Task: estimate the DFT (PBEsol) result for a Pb atom occupying an Au lattice site in AuSbTe2 in R3m (1 in every 7 substituted).
Answer: lattice parameter along the a axis 4.164 Å, c 21.71 Å, average bond length at the dopant site (6 nearest neighbors) 3.084 Å and volume change per atom 2.676 %

Q: What does HSEsol give for a (100) film of In2NP (about 8 Å thick (on the ordered crystal's own axes))?
A: The theoretical direct gap Eg,dir is 1.629 eV.

Q: What does DFT (PBE) give for the (001) surface of pyrite-type CdSe2 (13.5 Å thick layer)?
A: The electron affinity is 4.34 eV.

Q: What does WC give for AgCuAl2 in P4mm (remark: doubtful)?
A: The mean Fermi speed is 7.732 10⁵ m/s.

Task: estimate the DFT (PBEsol) result for CoPt2NiAl4 in Amm2 (ε_biaxial = +1.5%, strain plane (001) in the ordered-cell basis).
Answer: lattice parameter along the a axis 4.331 Å, b 5.698 Å and c 8.552 Å

Q: What does DFT (PBEsol) give for a Zn atom occupying a Ni lattice site in Eu3Ni4In4 in I-43m (dopant: Zn, 25%)?
A: The lattice parameter along the a axis is 7.807 Å, the average bond length at the dopant site (7 nearest neighbors) is 2.661 Å and the volume change per atom is 2.950 %.

Task: estimate the DFT (PBEsol) result for the (001) surface of W2Re in Fmmm (19.9 Å thick layer).
Answer: electronic density of states near the Fermi level (within about 0.2 eV) 0.853 states/eV per atom

Task: estimate the WC result for a sheet of α-SnO in P4/nmm (3 layers).
Answer: theoretical bandgap 0.36 eV
Experiment gives SnO (P4/nmm) an optical gap of 4.2 eV (nanostructure, 1 layer, electron energy-loss onset).

Task: estimate the HSE06@PBE result for a C atom occupying a N lattice site (site 1 of 2) in β-silicon nitride in P63/m (1 in every 16 substituted).
Answer: theoretical maximum gap around the Fermi energy 2.497 eV, theoretical HOMO-LUMO gap 1.677 eV, net spin magnetisation per cell 1 μ_B and max. atomic spin moment ms 0.227 μ_B
Measurements on undoped Si3N4 (amorphous) find a band gap of 5.0 eV (298 K).

Task: estimate the DFT (r2SCAN) result for Ac2O2BrCl in P4mm.
Answer: static dielectric constant 13.3

Task: estimate the DFT (r2SCAN) result for a S atom occupying a Sb lattice site (next to 1 Si) in Sr3Si2Sb4 in C2/c (1 in every 16 substituted).
Answer: substitution energy E_sub -1.15 eV

Q: What does SCAN give for the (010) surface of Li2Ga in Cmcm (9.4 Å thick layer) (remark: doubtful: it includes the strain energy of another functional's geometry)?
A: The γ_surf is 1.26 J m⁻².